DFT results

## Na5VO5 in No. 57
Boltzmann equation in r2SCAN results
proportion of κL due to wave-like phonon tunnelling at 300 K (Boltzmann equation, r2SCAN): 30.79 %
κph anisotropy ratio (max/min, 300 K, r2SCAN-BTE): 1.31
worst-direction phonon thermal conductivity kph at 300 K (Boltzmann transport, r2SCAN): 1.65 W/m·K
mean fractional phonon linewidth ⟨Γ/ω⟩ at T = 300 K from r²SCAN: 3.7 %
directionally averaged lattice contribution to the thermal conductivity at 300 K (DFT, r2SCAN): 1.95 W/m·K

## Ga2Sn2S5 in No. 33
Boltzmann equation in r2SCAN results
proportion of κL due to wave-like phonon tunnelling at 300 K (Boltzmann equation, r2SCAN): 13.87 %
mean fractional phonon linewidth ⟨Γ/ω⟩ at T = 300 K from r²SCAN: 2.2 %

## rock-salt SrO in No. 225
Boltzmann equation in r2SCAN results
proportion of κL due to wave-like phonon tunnelling at 300 K (Boltzmann equation, r2SCAN): 0.84 %
κph anisotropy ratio (max/min, 300 K, r2SCAN-BTE): 1.00
lowest directional κL at 300 K (r2SCAN): 13.31 W/m·K
r2SCAN BTE mode-averaged phonon linewidth normalized by frequency at 300 K: 2.87 %
lattice thermal conductivity (κxx + κyy + κzz)/3 at 300 K (r2SCAN, BTE): 13.31 W/m·K
experiment: thermal conductivity 12 W/(m K) (300 K)

## KBaSb in No. 189
Boltzmann equation in r2SCAN+rVV10 results
proportion of κL due to wave-like phonon tunnelling at 300 K (Boltzmann equation, r2SCAN): 12.24 %
κph anisotropy ratio (max/min, 300 K, r2SCAN-BTE): 1.18
worst-direction phonon thermal conductivity kph at 300 K (Boltzmann transport, r2SCAN): 0.80 W/m·K
r2SCAN BTE mode-averaged phonon linewidth normalized by frequency at 300 K: 2.32 %
lattice thermal conductivity (κxx + κyy + κzz)/3 at 300 K (r2SCAN, BTE): 0.85 W/m·K

## NaAs in No. 19
Boltzmann equation in r2SCAN results
proportion of κL due to wave-like phonon tunnelling at 300 K (Boltzmann equation, r2SCAN): 26.26 %
κph anisotropy ratio (max/min, 300 K, r2SCAN-BTE): 1.72
worst-direction phonon thermal conductivity kph at 300 K (Boltzmann transport, r2SCAN): 0.63 W/m·K
r2SCAN BTE mode-averaged phonon linewidth normalized by frequency at 300 K: 5.33 %
lattice thermal conductivity (κxx + κyy + κzz)/3 at 300 K (r2SCAN, BTE): 0.79 W/m·K

## LiBa2AlGe2 in Ibam
Boltzmann equation in r2SCAN+rVV10 results
proportion of κL due to wave-like phonon tunnelling at 300 K (Boltzmann equation, r2SCAN): 3.00 %
r2SCAN BTE mode-averaged phonon linewidth normalized by frequency at 300 K: 2.10 %

## Cu3InTe4 in No. 115
Boltzmann equation in r2SCAN results
proportion of κL due to wave-like phonon tunnelling at 300 K (Boltzmann equation, r2SCAN): 0.88 %
mean fractional phonon linewidth ⟨Γ/ω⟩ at T = 300 K from r²SCAN: 1.5 %

## Ca2Fe2N3 in No. 12
Boltzmann equation in r2SCAN results
proportion of κL due to wave-like phonon tunnelling at 300 K (Boltzmann equation, r2SCAN): 3.35 %

## chalcopyrite ZnSiP2
Boltzmann equation in r2SCAN results
proportion of κL due to wave-like phonon tunnelling at 300 K (Boltzmann equation, r2SCAN): 0.58 %
κph anisotropy ratio (max/min, 300 K, r2SCAN-BTE): 1.01
worst-direction phonon thermal conductivity kph at 300 K (Boltzmann transport, r2SCAN): 27.68 W/m·K
r2SCAN BTE mode-averaged phonon linewidth normalized by frequency at 300 K: 0.62 %
directionally averaged lattice contribution to the thermal conductivity at 300 K (DFT, r2SCAN): 27.73 W/m·K

## ilmenite ZnSnO3
Boltzmann equation in r2SCAN results
proportion of κL due to wave-like phonon tunnelling at 300 K (Boltzmann equation, r2SCAN): 4.73 %
κph anisotropy ratio (max/min, 300 K, r2SCAN-BTE): 1.29
worst-direction phonon thermal conductivity kph at 300 K (Boltzmann transport, r2SCAN): 5.88 W/m·K
r2SCAN BTE mode-averaged phonon linewidth normalized by frequency at 300 K: 2.28 %
lattice thermal conductivity (κxx + κyy + κzz)/3 at 300 K (r2SCAN, BTE): 7.03 W/m·K

## MnCr2S4 in No. 12
Boltzmann equation in r2SCAN results
proportion of κL due to wave-like phonon tunnelling at 300 K (Boltzmann equation, r2SCAN): 2.99 %
mean fractional phonon linewidth ⟨Γ/ω⟩ at T = 300 K from r²SCAN: 1.6 %

## perovskite YGaO3 in Pnma
Boltzmann equation in r2SCAN results
proportion of κL due to wave-like phonon tunnelling at 300 K (Boltzmann equation, r2SCAN): 8.62 %
κph anisotropy ratio (max/min, 300 K, r2SCAN-BTE): 1.12
worst-direction phonon thermal conductivity kph at 300 K (Boltzmann transport, r2SCAN): 6.65 W/m·K
r2SCAN BTE mode-averaged phonon linewidth normalized by frequency at 300 K: 2.28 %
lattice thermal conductivity (κxx + κyy + κzz)/3 at 300 K (r2SCAN, BTE): 7.12 W/m·K
r2SCAN orientationally averaged lattice thermal conductivity κ_lat for 20 nm grains at 300 K: 3.32 W/m·K

## brizziite (NaSbO3)
Boltzmann equation in r2SCAN results
proportion of κL due to wave-like phonon tunnelling at 300 K (Boltzmann equation, r2SCAN): 2.30 %
lattice thermal conductivity anisotropy κ_max/κ_min at 300 K (r2SCAN): 3.84
lowest directional κL at 300 K (r2SCAN): 3.09 W/m·K
mean fractional phonon linewidth ⟨Γ/ω⟩ at T = 300 K from r²SCAN: 1.4 %
lattice thermal conductivity (κxx + κyy + κzz)/3 at 300 K (r2SCAN, BTE): 8.96 W/m·K

## CsCd4As3 in P4/mmm
Boltzmann equation in r2SCAN results
proportion of κL due to wave-like phonon tunnelling at 300 K (Boltzmann equation, r2SCAN): 11.72 %
κph anisotropy ratio (max/min, 300 K, r2SCAN-BTE): 2.93
worst-direction phonon thermal conductivity kph at 300 K (Boltzmann transport, r2SCAN): 0.41 W/m·K
r2SCAN BTE mode-averaged phonon linewidth normalized by frequency at 300 K: 5.96 %
directionally averaged lattice contribution to the thermal conductivity at 300 K (DFT, r2SCAN): 0.942 W/m·K

## AgIn3P2Te2 in No. 115
Boltzmann equation in r2SCAN results
proportion of κL due to wave-like phonon tunnelling at 300 K (Boltzmann equation, r2SCAN): 3.37 %
lattice thermal conductivity anisotropy κ_max/κ_min at 300 K (r2SCAN): 2.28
lowest directional κL at 300 K (r2SCAN): 1.38 W/m·K
mean fractional phonon linewidth ⟨Γ/ω⟩ at T = 300 K from r²SCAN: 2.6 %
lattice thermal conductivity (κxx + κyy + κzz)/3 at 300 K (r2SCAN, BTE): 2.55 W/m·K

## SiSe in No. 62
Boltzmann equation in r2SCAN+D4 results
proportion of κL due to wave-like phonon tunnelling at 300 K (Boltzmann equation, r2SCAN): 3.00 %
lattice thermal conductivity (κxx + κyy + κzz)/3 at 300 K (r2SCAN, BTE): 3.59 W/m·K
r2SCAN BTE mode-averaged phonon linewidth normalized by frequency at 300 K: 1.80 %
worst-direction phonon thermal conductivity kph at 300 K (Boltzmann transport, r2SCAN): 0.98 W/m·K
κph anisotropy ratio (max/min, 300 K, r2SCAN-BTE): 7.56

## Cu2MgGeSe4 in I-42m
Boltzmann equation in r2SCAN results
proportion of κL due to wave-like phonon tunnelling at 300 K (Boltzmann equation, r2SCAN): 2.40 %
κph anisotropy ratio (max/min, 300 K, r2SCAN-BTE): 1.16
worst-direction phonon thermal conductivity kph at 300 K (Boltzmann transport, r2SCAN): 4.36 W/m·K
r2SCAN BTE mode-averaged phonon linewidth normalized by frequency at 300 K: 2.27 %
lattice thermal conductivity (κxx + κyy + κzz)/3 at 300 K (r2SCAN, BTE): 4.84 W/m·K

## MgCdZn2S4 in I-42m
Boltzmann equation in r2SCAN+rVV10 results
proportion of κL due to wave-like phonon tunnelling at 300 K (Boltzmann equation, r2SCAN): 1.09 %
κph anisotropy ratio (max/min, 300 K, r2SCAN-BTE): 1.17
worst-direction phonon thermal conductivity kph at 300 K (Boltzmann transport, r2SCAN): 9.64 W/m·K
r2SCAN BTE mode-averaged phonon linewidth normalized by frequency at 300 K: 1.31 %
average lattice thermal conductivity at 300 K (r2SCAN+rVV10): 10.74 W/m·K

## Tb2C2Te in No. 15
Boltzmann equation in r2SCAN results
proportion of κL due to wave-like phonon tunnelling at 300 K (Boltzmann equation, r2SCAN): 5.42 %
r2SCAN BTE mode-averaged phonon linewidth normalized by frequency at 300 K: 2.61 %

## SrGeSe2 in No. 26
Boltzmann equation in r2SCAN results
proportion of κL due to wave-like phonon tunnelling at 300 K (Boltzmann equation, r2SCAN): 6.75 %
κph anisotropy ratio (max/min, 300 K, r2SCAN-BTE): 1.98
worst-direction phonon thermal conductivity kph at 300 K (Boltzmann transport, r2SCAN): 1.27 W/m·K
r2SCAN BTE mode-averaged phonon linewidth normalized by frequency at 300 K: 2.31 %
directionally averaged lattice contribution to the thermal conductivity at 300 K (DFT, r2SCAN): 1.88 W/m·K

## V5S8 in No. 12
Boltzmann equation in r2SCAN results
proportion of κL due to wave-like phonon tunnelling at 300 K (Boltzmann equation, r2SCAN): 3.07 %
r2SCAN BTE mode-averaged phonon linewidth normalized by frequency at 300 K: 1.16 %

## corundum (Al2O3)
Boltzmann equation in r2SCAN+rVV10 results
proportion of κL due to wave-like phonon tunnelling at 300 K (Boltzmann equation, r2SCAN): 1.62 %
κph anisotropy ratio (max/min, 300 K, r2SCAN-BTE): 1.10
worst-direction phonon thermal conductivity kph at 300 K (Boltzmann transport, r2SCAN): 36.69 W/m·K
r2SCAN BTE mode-averaged phonon linewidth normalized by frequency at 300 K: 0.69 %
lattice thermal conductivity (κxx + κyy + κzz)/3 at 300 K (r2SCAN, BTE): 37.89 W/m·K
mean phonon thermal conductivity κph at 300 K and 20 nm grain size calculated using r2SCAN with van der Waals corrections: 13.07 W/m·K
experiment: thermal conductivity 30 W/(m K) (hexagonal)

## corundum-type Ga2O3
Boltzmann equation in r2SCAN results
proportion of κL due to wave-like phonon tunnelling at 300 K (Boltzmann equation, r2SCAN): 4.00 %
κph anisotropy ratio (max/min, 300 K, r2SCAN-BTE): 1.19
worst-direction phonon thermal conductivity kph at 300 K (Boltzmann transport, r2SCAN): 14.13 W/m·K
r2SCAN BTE mode-averaged phonon linewidth normalized by frequency at 300 K: 2.00 %
directionally averaged lattice contribution to the thermal conductivity at 300 K (DFT, r2SCAN): 15.0 W/m·K
experiment: Ga2O3 (β, C2/m): thermal conductivity 0.2 W/(cm K)

## TiSi2O6 in No. 15
Boltzmann equation in r2SCAN results
proportion of κL due to wave-like phonon tunnelling at 300 K (Boltzmann equation, r2SCAN): 4.36 %
κph anisotropy ratio (max/min, 300 K, r2SCAN-BTE): 1.60
lowest directional κL at 300 K (r2SCAN): 8.69 W/m·K
r2SCAN BTE mode-averaged phonon linewidth normalized by frequency at 300 K: 1.20 %
lattice thermal conductivity (κxx + κyy + κzz)/3 at 300 K (r2SCAN, BTE): 10.57 W/m·K